Simulation summary

HfSi2C2Sn [P3m1] was studied in MACE-MPA-0 (machine-learned potential), where its formation enthalpy equals 0.36 eV/atom.

LiAuTaCl₆ [R3, No. 146] was studied in rev-vdW-DF2, where its atomic volume equals 23.0 A^3/atom.

cubic BaZrO₃ [Pm3̄m, No. 221] (+1.2% uniaxial strain along [111]) was studied in revPBE, where its conduction-band effective mass equals 0.51 m_0.

In the lab, La2O3 (P-3m1) shows a band gap of 6.0 eV. Within HSE06@PBE, La2O3 [Pbcn] is found to have a calculated electronic band gap of 5.74 eV.

BaMgGa₄ [Pmmm, No. 47] was studied in DFT (PBEsol), where its density of electronic states g(E) within roughly 0.2 eV on either side of the Fermi level equals 0.452 states/eV per atom.

Within PBEsol+D3, GaAl2N2P [P21] (+3% uniaxial strain along [100]) is found to have a conduction-band effective mass of 0.40 m_0.

Within DFT-LDA, MnHgSSe [R3m, No. 160] (remark: not the ground state) is found to have a formation enthalpy of -0.11 eV/atom.

Sr2ZrTiO6 [P4/mmm] was studied in DFT (PBEsol), where its calculated min. direct gap equals 2.089 eV.

A nanosheet of Bi₄SeTe₅ (+3.6% uniaxial strain in its plane, at right angles to a shortest lattice vector, other dimensions held) was studied in DFT (PBEsol), where its electron affinity χ equals 4.86 eV.

Within DFT (PBE), AlGaCO [R3m] (remark: without LO-TO splitting) is found to have a highest phonon wavenumber at q = 0 (without LO–TO splitting) of 685 1/cm.

LaYAl₂O₆ [I4̄2m, No. 121] was studied in BLYP, where its calculated min. direct gap equals 3.813 eV.

Experiment gives BaFBr (P4/nmm) a volume of 25.20 Å³/atom (diffraction). matlockite-type BaFBr [P4/nmm] was studied in r2SCAN meta-GGA, where its atomic volume equals 25.4 A^3/atom.

Within DFT (PBE), a nanosheet of Ge₂NI (remark: without LO-TO splitting) is found to have a highest phonon wavenumber at q = 0 (without LO–TO splitting) of 645 1/cm.

CdHgSe₂ [P4̄m2, No. 115] was studied in DFT (PBEsol), where its bulk modulus K equals 52 GPa.

Experiment gives unstrained TiO2 (anatase, I41/amd) a hole mass of 0.8 m_e. brookite TiO₂ (-2% uniaxial strain along [001]) was studied in DFT-LDA, where its directional harmonic mean hole mass ⟨1/m_h*⟩⁻¹ equals 1.486 m_0.

Within DFT (PBE), MnFePdNi [Pmmm, No. 47] is found to have a total magnetic moment per atom of 1.85 μB/atom.

Within PET-OMat-S (machine-learned potential), Li₄AuCuSb₂ [R3m, No. 160] (+1% biaxial strain in the (0001) plane) is found to have a strain-induced change in total energy of 1.361 meV per atom and a mean in-plane normal stress in the tension-positive convention of 1.228 GPa.

Within r2SCAN meta-GGA, Na₃Li₃P₂ [P3m1, No. 156] is found to have a directional harmonic mean hole mass ⟨1/m_h*⟩⁻¹ of 0.618 m_0.

Within DFT (PBEsol), InGa2Al2Sb5 [Imm2] (+2% biaxial strain in the (100) plane) is found to have an atomic volume of 30.9 A^3/atom.

SiSn [P6₃mc, No. 186] was studied in PET-OMAD-S (machine-learned potential), where its arithmetic mean of the Voigt and Reuss shear moduli equals 29.28 GPa, its VRH Young's modulus equals 75.17 GPa, its E − E(Pmm2) equals 7.47 meV per atom, its Poisson's ratio (Voigt–Reuss–Hill average) equals 0.284, its Vickers hardness (empirical model) equals 4.421 GPa and its longitudinal wave speed c_L in a polycrystal equals 4.624 km/s.

GaAlNSb [Pmm2, No. 25] was studied in PET-MAD-S 1.6 (machine-learned potential) (remark: without LO-TO splitting), where its highest phonon wavenumber at q = 0 (without LO–TO splitting) equals 736 1/cm.

Within PW91, BeCd3S2Se2 [P3m1] (+1% biaxial strain in the (11-20) plane, other dimensions held) is found to have a directional harmonic mean hole mass ⟨1/m_h*⟩⁻¹ of 0.368 m_0.

TiPdAgSi [F-43m] was studied in PET-MAD-S 1.6 (machine-learned potential) (remark: without LO-TO splitting), where its highest phonon wavenumber at q = 0 (without LO–TO splitting) equals 245 1/cm.

HfWO₅ [Pmn2₁, No. 31] was studied in PW91 (remark: doubtful: it includes the strain energy of another functional's geometry), where its formation enthalpy equals -2.66 eV/atom.